Compound  Space group  Case  Theory  Remark  Total magnetic moment per atom [μB per atom]  lab value
LiPbTiH6  P4/nmm  -  AM05  -  0.09  -
CrVN2Cl2  P-6m2  -  rev-vdW-DF2  not the ground state  0.75  -
Rb6NiHgBi4  Pmmn  -  PBE  -  0.00  -
CuCr2O3  C2/m  on the lattice of CuNi2O3  PBEsol  -  0.16  -
RhCo2Ni  Pmm2  -  PBE  -  1.21  -
Ba3ScNiO6  R-3c  -  PBE+U  -  0.09  -
Ba2CuWO6  Fm-3m  [110], [001] shear strain component = +2.4%  PBEsol  doubtful  0.10  -
CsTiOSe  Pmm2  -  PBEsol  -  0.25  -
Fe3Ge  Pm-3m  -  MS2  -  1.62  net moment 1.65 μB/atom (by magnetisation measurements)
PdFe  C2/m  -  PBEsol  -  1.59  PdFe (disordered fcc, Fm-3m): saturation moment per atom 1.5 μB (298 K, atomically disordered)
VMoSe4  P-6m2  -  PBE+D3(BJ)  -  0.14  -
Sr2HfRuO6  C2/m  +1% biaxial strain in the (001) plane  PBE  -  0.20  -
VSnSe2S2  P3m1  -  LDA  -  0.17  -
MnCoS  P-43m  -  PBE  -  1.17  -
CaCd2V2O7  Cmc21  -  PBE+U  -  0.00  -
Hf9Mn4P  P63/mmc  -  PBE  -  0.19  -